Simulation summary

Calculations on PbMn$_2$F$_6$ in P$\bar{3}$1m, trigonal (magnetic ordering: ferromagnetic) with SCAN+rVV10 yield a largest spin moment on one atom of 4.596 μB.

With DFT-PBEsol, we obtain for Pb$_2$Cu$_2$Cr$_2$TeS$_5$ in Pm, monoclinic a largest spin moment on one atom of 2.780 μB.

Calculations on Mg$_2$ZrMnN$_4$ in P2/m, monoclinic (keeping the Mg$_2$ZrTiN$_4$ lattice) with LAK yield a largest spin moment on one atom of 3.077 μB.

With HISS, we obtain for Mn$_2$Fe$_3$AlS$_8$ in R$\bar{3}$m, rhombohedral a largest spin moment on one atom of 4.398 μB.

With DFT-PBEsol, we obtain for U3ReO12 in Im-3m (+0.75% biaxial strain in the (110) plane) a largest spin moment on one atom of 0.159 μB, an energy relative to the unstrained cell of 1.346 meV/atom and a mean in-plane stress, positive in tension of 1.653 GPa.

Calculations on Sn$_3$VS$_2$Se$_6$ in P3m1, trigonal with DFT-HSE06 yield a largest spin moment on one atom of 1.441 μB.

With r²SCAN+rVV10, we obtain for NiIn$_2$SnO$_6$ in R3, rhombohedral a largest spin moment on one atom of 1.693 μB.

Calculations on CaFeOTe in P2$_1$/m, monoclinic ((001) biaxial strain, ε = +1%) with DFT-HSE06 yield a largest spin moment on one atom of 3.536 μB.

With TM, we obtain for KRuBi$_2$O$_6$ in R3, rhombohedral a largest spin moment on one atom of 1.849 μB.

With PBEsol+U, we obtain for InMnVF$_6$ in P312, trigonal (uniaxially strained by -1.2% along [11$\bar{2}$0]) a largest spin moment on one atom of 4.680 μB.

Calculations on Pr2O2S in P-3m1 with DFT-r2SCAN yield a largest spin moment on one atom of 1.848 μB.

Calculations on C$_4$H$_{12}$CuN$_2$O$_4$ in P2$_1$/c, monoclinic with optB86b-vdW+U yield a largest spin moment on one atom of 0.678 μB.

Calculations on Y$_6$IrO$_{12}$ in R$\bar{3}$, rhombohedral with DFT (LDA) yield a largest spin moment on one atom of 1.347 μB.

Calculations on Ca$_2$OsBiO$_6$ in R$\bar{3}$, rhombohedral ((0001) biaxial strain, ε = -2%) with DFT (LDA) yield a largest spin moment on one atom of 1.721 μB.

Calculations on RbAgRuCl$_6$ in P312, trigonal with DFT-r2SCAN (remark: doubtful: the cells may be in different spin or electronic states, so their differences needn't come from the stated change) yield a largest spin moment on one atom of 1.325 μB.

With DFT-HSE06, we obtain for BaYb$_2$NiO$_5$ in Immm, orthorhombic (uniaxially strained by +1.5% along [001]) (remark: 4f moments left out) a largest spin moment on one atom of 1.702 μB, an energy relative to the unstrained cell of 1.836 meV/atom and a uniaxial stress, positive in tension of 3.016 GPa.

Calculations on Ca$_2$VInAl$_2$S$_8$ in P$\bar{4}$2m, tetragonal with r²SCAN+rVV10 yield a largest spin moment on one atom of 1.803 μB.

With DFT-r2SCAN, we obtain for RbKNaCuF6 in F-43m a largest spin moment on one atom of 1.159 μB.

Calculations on RbMnSb in P4/nmm, tetragonal (keeping the RbMnBi lattice) with r²SCAN+rVV10 yield a largest spin moment on one atom of 4.264 μB. In experiments on unstrained RbMnSb (P4/nmm), the ordered moment is 4.22 μB (powder, for Mn, 9.9 K, neutron diffraction).

Calculations on Mg$_2$Cr$_2$O$_7$ in C2/m, monoclinic (spin spiral, turn angle 120°) with DFT (LDA) yield a largest spin moment on one atom of 0.888 μB and an energy relative to the parallel start of -2.375 meV per Cr atom.

Calculations on NaMnPO$_5$ in P$\bar{1}$, triclinic with DFT-r2SCAN yield a largest spin moment on one atom of 2.597 μB.

With HSE12, we obtain for scheelite-type samarium arsenate ((001) biaxial strain, ε = +1.6%) a largest spin moment on one atom of 4.977 μB, an energy relative to the unstrained cell of 5.268 meV/atom and a mean in-plane stress, positive in tension of 4.243 GPa.

With PBE+U, we obtain for GdIrC$_2$ in Pnma, orthorhombic a largest spin moment on one atom of 6.880 μB.

With PBEsol+SOC, we obtain for alpha-MnMoO4-type chromium vanadate (at a pressure of 4.5 GPa) a largest spin moment on one atom of 2.631 μB and a largest orbital moment on one atom, in size of 0.037 μB. Experiment gives CrVO4 (CrVO4 type, Cmcm) at ambient pressure an ordered moment of 2.1 μB (for Cr, neutron diffraction).

Calculations on K$_2$BaMnV$_2$O$_8$ in P$\bar{3}$m1, trigonal with PBEsol+U yield a largest spin moment on one atom of 4.570 μB.

With M06-SX, we obtain for BaMnS2O8 in R-3 a largest spin moment on one atom of 4.671 μB.

With DFT-PBEsol, we obtain for MnReIr$_8$ in P4/m, tetragonal (spin spiral, turn angle 120°) a largest spin moment on one atom of 2.400 μB and a density of states within about 0.4 eV of the Fermi level of 0.889 states/eV per atom.

With DFT-HSE06, we obtain for Cr2OSeBr2 in Pmmn (at 1 GPa) a largest spin moment on one atom of 2.918 μB.

Calculations on TiTaO$_4$ in Pnc2, orthorhombic with DFT-HSE06 yield a largest spin moment on one atom of 0.878 μB.

Calculations on BaTi$_2$InO$_6$ in Cm, monoclinic (keeping the BaTi$_2$AlO$_6$ lattice) with DFT-HSE06 yield a largest spin moment on one atom of 0.854 μB.

Calculations on C$_{10}$H$_{24}$Cu$_2$N$_4$O$_8$ in P$\bar{1}$, triclinic (at a pressure of 4 GPa) with HSE06+D3(BJ) (remark: not the ground state) yield a largest spin moment on one atom of 0.689 μB.

Calculations on BaLaMn$_2$S$_5$ in P4/mmm, tetragonal ((001) biaxial strain, ε = +1.5%) with DFT-HSE06 yield a largest spin moment on one atom of 4.200 μB.